Calculated properties

Crystal	Space group	System	experiment	Method	Remark	Calculated band gap E_g [eV]
AuGaBr4	-	sheet, on the lattice of AgGaBr4	-	HSE06 hybrid DFT	-	1.94
AlPtMnTa	F-43m	-	-	r2SCAN meta-GGA	-	0.00
BiNbO4	Cmmm	at 4 GPa	BiNbO4 (phase not stated) at ambient pressure: band gap 2.6 eV	HSE03	-	2.07
Ni2GeSi	Pmn21	+3% equibiaxial strain in (001)	-	DFT (PBE)	-	0.00
GST124	-	two-dimensional crystal	-	GLLB-SC	-	0.76
HfZr2TiSi4	Pm	-	-	DFT (PBEsol)	-	0.00
YAlN2	P3m1	-	-	WC	-	1.76
ZrHf3O8	P-42m	-3.6% equibiaxial strain in (001)	-	WC	-	4.31
Pt2GeSi	P4/mmm	at 4 GPa	-	PW91	-	0.00
dwornikite (H2NiSO5)	-	-	-	HSE06 hybrid DFT	-	5.26
Cu4In3GaO8	P2/m	+1% uniaxial strain along [100]	-	HSE06 hybrid DFT	-	1.74
NbTaO5	Pmm2	under +3.38% shear between [100] and [001]	-	DFT-LDA	-	1.95
AlGa2N3	P3m1	-	AlGa2N3 (alloy, P63mc): band gap 4.09 eV (film, photoluminescence peak)	r2SCAN+D3(BJ)-ATM	-	3.10
VTa2N3	P-6	[1-100] axis strained uniaxially by -0.8%	-	DFT (PBEsol)	-	0.00
Ga2BiLaO6	R3	-	-	HSE06@PBE	-	4.16
InWAs3	R-3c	-	-	DFT (PBE)	-	0.00
In5P4As	R3m	-	-	B3LYP	-	1.01
AlSc2YN4	P1	P1 ordering, 58% unlike pairs	-	rev-vdW-DF2	-	0.38
Zr2FeKO6	Amm2	-	-	HSE06 hybrid DFT	not the ground state	2.82
NbTaP2	Pc	Pc ordering, 38% unlike pairs	-	WC	-	0.00
GeZrSi2O8	Amm2	at 1.5 gigapascals	-	HSE06@PBE	-	5.19
ZnMgO2	Pm	under +0.75% shear between [001] and [010]	Mg0.5Zn0.5O (alloy): band gap 4.5 eV (film, metastable solid solution)	HSE06@PBE	-	3.44
RuLaSrBaO6	R3	under biaxial strain of -4.5% in the (0001) plane, other dimensions fixed	-	HSE06@PBE	-	2.18
Al2GaSb3	P3m1	-	-	DFT (PBE)	-	0.53
TiZrSr2O6	P4/mmm	-	-	r2SCAN meta-GGA	-	2.85
GeSiO4	I-4	[100] axis strained uniaxially by -2%	-	DFT (PBE)	-	4.62
AlB2N2As	Cm	-	-	r2SCAN+rVV10	-	1.58
ZnHg3CdMgTe6	P1	+3.6% uniaxial deformation along [010], cell otherwise fixed	-	DFT-LDA	doubtful: the gap is so narrow that the bands may be crossed or inverted	0.02
beta-iron monoboride	-	[010] axis strained uniaxially by +0.75%	unstrained FeB (Pnma): band gap 0 eV (a metal, no gap)	DFT (PBE)	-	0.00
Cs2PdI6	I4/mmm	+1% biaxial strain in the (001) plane	-	GW (G0W0 from PBE)	-	0.81
klockmannite copper(II) selenide	-	-1.2% equibiaxial strain in (0001)	-	DFT-LDA	-	0.00
2H-copper indium oxide	-	-	-	HSE03	-	1.23